Rn [Im-3m] | LDA | volume 56.0 Å³ per atom
C2H3P [Cmc21], at 1.5 GPa | r²SCAN+D3(BJ) (remark: without LO-TO splitting) | ω_max(Γ) 3050 cm-1
NbMo4Co [F-43m] | rev-vdW-DF2 (remark: not the ground state) | near-Fermi-level density of states (DOS, window half-width ≈ 0.2 eV) 1.628 states/eV per atom | spin polarization P close to the Fermi level -20.07 % | maximum atom-resolved spin moment 1.380 μ_B
CuSrSeF [P4/nmm] | HSE06 | me* 0.27 mₑ
HfLi2K2S4 [C2/m] | PBEsol | wavenumber of the lowest-lying optical phonon at the Brillouin zone centre (negative if imaginary) 70.45 cm-1 | ⟨ε∞⟩ 5.249 | direction-averaged n(0) 2.291
Ga6BP6Sb [R3m] | PET-OMat-S (machine-learned potential) | GH 40.56 GPa | Hill Young's modulus EH 102.6 GPa | second-order elastic constant C11 123.3 GPa | second-order elastic constant C12 43.19 GPa | second-order elastic constant C13 42.31 GPa | second-order elastic constant C33 155.7 GPa
Mn7Pb [Fm-3m], on the lattice of Mn7Ge | TM | near-Fermi-level density of states (DOS, window half-width ≈ 0.2 eV) 1.048 states/eV per atom | spin polarization P close to the Fermi level -34.24 % | maximum atom-resolved spin moment 3.486 μ_B
W3TaS2Se6 [P-6m2] | rev-vdW-DF2 | ΔEf -0.69 eV atom⁻¹
TiHf2SiO8 [Cmm2], -2% biaxial strain in the (001) plane | PBEsol | volume 10.4 Å³ per atom
ordered Al0.5In0.5SiO3 [P312] | MACE-MPA-0+D3(BJ) (machine-learned potential) (remark: doubtful: the cell is unstable against strain in DFT) | second-order elastic constant C44 1.13 GPa | VRH Poisson's ratio 0.307
RhPdAs [P4/nmm], -0.8% uniaxial strain along [100] | vdW-DF-cx | near-Fermi-level density of states (DOS, window half-width ≈ 0.2 eV) 0.147 states/eV per atom
MoTa2Ti [F-43m] | EAM (force field) | compression modulus 185 GPa
CdPb3S4 [Imma] | vdW-DF-C09 (remark: doubtful: it includes the strain energy of another functional's geometry) | ΔE relative to the P4/mmm configuration -12.61 meV/atom
C3H5Cl5NNb [Pna21] | PET-MAD-S 1.6+D3(BJ) (machine-learned potential) | ΔEf -0.69 eV atom⁻¹
ordered Ta1.5Nb0.5O5 [Cm], +1.6% biaxial strain in the (001) plane, other dimensions held | r2SCAN | strain energy Es 12.38 meV/atom | average in-plane normal stress (+ tensile, − compressive) 8.976 GPa
Au2Ag5 [I4/mmm], +2% biaxial strain in the (100) plane, other dimensions held | r2SCAN | mean nearest-neighbour distance 2.883 Å | distance from gold to the closest atom in its first coordination shell 2.883 Å | maximum first-shell bond length around gold 2.991 Å
C14H24N2NiO15P4 [C2/c], -2% biaxial strain in the (001) plane | HSE06 | maximum atom-resolved spin moment 1.742 μ_B
Pt5Pd [C2/m] | SG4 | calculated VBM–CBM gap 0.00 eV
SrVAlS4 [P4/nbm] | N12 | net magnetization 0.29 Bohr magnetons per atom
Cu4As6N12O [I-43m] | MS1 | net magnetization 0.17 Bohr magnetons per atom
hcp Co [P63/mmc], spins up-up-down-down | SOGGA | calculated VBM–CBM gap 0.00 eV [measured: Co (P63/mmc): band gap = 0 eV (a metal, no gap)]
C5H3ClN2O2 [P1] | r²SCAN+D3(BJ) | wavenumber of the lowest-lying optical phonon at the Brillouin zone centre (negative if imaginary) 58.89 cm-1
AgC4As3 [Ima2] | r²SCAN+D3(BJ) | near-Fermi-level density of states (DOS, window half-width ≈ 0.4 eV) 0.244 states/eV per atom
BiOF [R-3m] | r2SCAN | volume 15.5 Å³ per atom [measured: BiOF (P4/nmm): volume = 14.57 Å³/atom (diffraction)]